DFT results

We ran HSE06 on thortveitite-type Ca2As2O7 [C2/m] and found that its computed smallest direct gap is 5.71 eV.
When Ruddlesden–Popper NaNdO4Ti [P4/nmm] is calculated with r2SCAN, the bulk modulus K is 126 GPa.
We ran r2SCAN+rVV10 on Ge3SbTe5Tl(010) surface [Cm] (remark: perhaps lowered by a distortion) and found that its specific surface energy is 0.43 J m⁻².
We ran HSEsol on Ga2SiTe [I-42d] and found that its net spin moment is 0.00 Bohr magnetons per atom.
We ran r2SCAN on the (010) surface of CdZn7Te8O32 [C2] and found that its specific surface energy is 0.66 J m⁻².
In experiments on the (110) surface of AlSb (F-43m), the ionisation energy is 5.22 eV ((110) face) and the electron affinity is 3.65 eV (single crystal, (110) face, photoelectric threshold minus gap). When zinc-blende aluminium antimonide(110) surface is calculated with DD-RSH-CAM, as a correction to r2SCAN+rVV10, the IP (DD-RSH-CAM) is 5.22 eV and the depth of the DD-RSH-CAM conduction band minimum below the vacuum level is 3.41 eV.
We ran r2SCANh on N24SnTa8Zn15 [P1] and found that its computed energy band gap is 1.58 eV.
We ran r2SCAN+rVV10 on Ag2CuS4Sb [I-42m] and found that its mean atomic volume is 22.0 Å3/atom.